Calculated properties

MS-B86bl run on BiInSb2S6 [Imm2] finished: DOS within ~0.2 eV of EF = 0.371 states/eV per atom
HSE06 run on In4AlSb5 [Imm2] finished: calculated band gap = 0.6 eV
LDA run on YOCl [R-3m] finished: volume per atom = 18 A^3/atom [experimental value: YOCl (P4/nmm): volume 16.75 Å³/atom (diffraction)]
LDA run on MgLaIrGe2 [I-4m2] finished: volume per atom = 19 A^3/atom
HSE06 run on Ca4SnP [P4/mmm] (remark: doubtful: it includes the strain energy of another functional's geometry) finished: ΔEf = -0.8 eV/atom
PBEsol run on Ag3AuAl [Cm] finished: ΔEf = -0.1 eV/atom
r2SCAN run on In2Ga2P3As [P-4m2] finished: calculated band gap = 1.1 eV
r2SCAN run on Ga2AlN2As [P3m1], in the unit cell of Ga2AlN2P (remark: without LO-TO splitting) finished: ω_max(Γ) = 669 1/cm
r2SCAN run on Ga6As5N [P31m] finished: volume per atom = 20 A^3/atom
SCAN+rVV10 run on InB4N5 [Imm2], external pressure of 1.5 GPa finished: volume per atom = 7 A^3/atom
PET-OMAD-S (machine-learned potential) run on NaLiRb2S2 [C2] (remark: without LO-TO splitting) finished: ω_max(Γ) = 551 1/cm
BEEF-vdW run on SiNbC2 [I4_1/amd] finished: DOS within ~0.2 eV of EF = 0.416 states/eV per atom
CHGNet 0.3.0 (machine-learned potential) run on Pb4CdSTe4 [R-3m] finished: lowest Γ-point phonon frequency excluding acoustic modes (imaginary reported as negative) = 13.63 1/cm
PBEsol+DMFT run on LaCoNiP2 [I-4m2] finished: maximum long-time d-shell magnetic moment in the paramagnetic phase = 0.434 μ_B, maximum instantaneous local moment of a d shell = 1.438 μ_B, quasi-particle mass in units of the bare band mass = 1.419
r2SCAN run on MgCdZnS3 [R3m], +2% strain along the [11-20] axis, no transverse cell relaxation finished: strain energy = 2.572 meV/atom, uniaxial stress σ (positive in tension) = 1.802 GPa
HSE06 run on AsGaO2S [P4mm] finished: calculated direct band gap = 2.836 eV
r2SCAN run on MgAgInSn [P3m1] finished: ρλ perpendicular to the c-axis = 16.88 10⁻¹⁶ Ω m², ρλ figure of merit for c-axis transport = 18.64 10⁻¹⁶ Ω m²
r2SCAN run on Zn4SeS2Te [I-4], under biaxial strain of +2% in the (100) plane, other dimensions fixed finished: static relative permittivity = 10
PET-OMat-S (machine-learned potential) run on AlGa2PSb2 [Cm] finished: highest Γ-point phonon frequency of the simulation cell = 332.3 1/cm
MS2 run on LuSc3N4 [P-6m2] finished: directionally averaged hole effective mass (harmonic mean) = 0.358 m₀
vdW-DF3-opt2 run on BAl2PAs2 [Immm] finished: volume per atom = 16 A^3/atom
PBEsol run on B5N2P2As [I-4m2], -2% axial strain in the [001] direction finished: volume per atom = 9 A^3/atom
r2SCAN+D3(BJ)-ATM run on NaLiSrBr4 [Cm] finished: electron effective mass m* = 0.37 m₀
PBEsol+SOC run on Ra4AsP3H4 [R3m] (remark: doubtful: it includes the strain energy of another functional's geometry) finished: mixing enthalpy with respect to R3m RaAsH and R3m RaPH = 1.964 meV/atom